Simulation summary

We ran DFT (PBEsol) on the LiMnF₄ (010) surface (space group No. 14) (4.6 Å thick film) and found that its surface energy is 0.3 J/m².
When the (10-10) surface of Sc4Rh2NiGa (space group R-3m) (3.9 Å film) is calculated with HSE06 hybrid DFT, the electron work function is 3.1 eV.
When a neutral Ga-on-Co antisite in Y2Co2Ga (space group P4/mbm) (30-atom cell) is calculated with BEEF-vdW, the near-Fermi-level density of states (DOS, window half-width ≈ 0.4 eV) is 0.977 states/eV per atom, the electron spin polarization in an energy window around EF is -22.55 %, the total spin magnetic moment of the cell is 4.753 μ_B and the max. atomic spin moment ms is 0.802 μ_B.
When Al substituting for Ge (site 1 of 3) in La2Ni3MnGe4 (space group P-4m2) (1 in 16) is calculated with r2SCAN meta-GGA, the substitution energy E_sub is 0.0 eV.
We ran HSE06 hybrid DFT on MgZnO₂ (space group No. 186) and found that its calculated maximum bandgap in the neighbourhood of the Fermi energy is 3.443 eV and its calculated HOMO-LUMO gap is 3.443 eV. Experiment gives MgZnO2 (alloy, P63mc) a band gap of 4.5 eV (film).
When neutral Sb on the Ga site (site 2 of 2) in In₂Ga₃As₄Sb (space group No. 119) (supercell size: 30 atoms) is calculated with HSE06 hybrid DFT, the calculated HOMO-LUMO gap is 0.000 eV.
When Pd3B2 (space group R-3c) is calculated with DFT (PBEsol), the volume per atom is 12 Å^3/atom.
When the neutral Te vacancy in vacancy-ordered double perovskite Cs₂TeBr₆ (36 atoms per supercell, pure elements as reference) is calculated with r2SCAN+D4, the E_form is 4.1 eV.
When Sc₅CuSe₈ (space group No. 216) is calculated with r2SCAN meta-GGA, the electron effective mass is 0.62 m0.
We ran r2SCAN+SOC on the neutral Te vacancy (site 2 of 2) in Zr₂Te (space group No. 12) (supercell size: 36 atoms) and found that its near-Fermi-level density of states (DOS, window half-width ≈ 0.4 eV) is 0.741 states/eV per atom.
We ran r2SCAN meta-GGA on the CdHgTe₂ (11-20) surface (space group No. 156) (6.9 Å thick film) and found that its valence band maximum below the vacuum level is 5.5 eV.
When RaIrPtSe5O (space group P1) is calculated with DFT (PBEsol), the volume per atom is 25 Å^3/atom.
When the Ir₄Cu (101) surface (space group No. 87) (12.8 Å thick film) is calculated with DFT (PBEsol), the near-Fermi-level density of states (DOS, window half-width ≈ 0.2 eV) is 0.941 states/eV per atom.
We ran DFT (PBEsol) on the Cr₂Pd₂C (10-11) surface (space group No. 166) (4.8 Å thick film) and found that its surface energy is 2.2 J/m².
We ran HSE06 hybrid DFT on V2IrTe6 (space group C2/m) and found that its magnetization M is 0.4 Bohr magnetons per atom.
We ran DFT (PBEsol) on Cs₂Cu₂SSe (space group No. 38) and found that its Debye temperature from elastic constants is 130.5 K.
We ran r2SCAN meta-GGA on the Sc₆RuCo (100) surface (space group No. 139) (11.1 Å thick film) (remark: doubtful) and found that its electron work function is 3.5 eV.
When neutral interstitial Zr in Zr₂AuZn (space group No. 139) (supercell size: 32 atoms) is calculated with HISS, the near-Fermi-level density of states (DOS, window half-width ≈ 0.4 eV) is 0.625 states/eV per atom.
We ran r2SCAN meta-GGA on neutral Zr on the Ta site in ScZrTaO₆ (space group No. 102) (36 atoms per supercell, pure elements as reference) and found that its E_form is 1.4 eV.
When PbAt₂ (space group No. 186) is calculated with HISS+SOC, the electron effective mass is 0.12 m0.
When ZnAlGaSeTe₃ (space group No. 1) is calculated with DFT (PBEsol), the density is 5.232 g/cm3, the mean nearest-neighbour (NN) spacing is 2.523 Å, the a-axis lattice constant is 5.849 Å, the b lattice parameter is 5.855 Å, the unit-cell edge length c is 7.074 Å and the mean Al–neighbor distance (4 nearest neighbors) is 2.579 Å.
When the (100) surface of MgZn2S3 (space group I-4m2) (3.8 Å film) is calculated with DFT (PBEsol), the conduction band minimum below the vacuum level is 3.3 eV.
We ran DFT (PBEsol) on Ta₅WC₆ (space group No. 12) and found that its volume per atom is 11 Å^3/atom.
We ran OFR2 on Se on the O site (site 2 of 2) in KSrNb₂O₆ (space group No. 65) (sublattice concentration 1/18) and found that its near-Fermi-level density of states (DOS, window half-width ≈ 0.4 eV) is 0.198 states/eV per atom.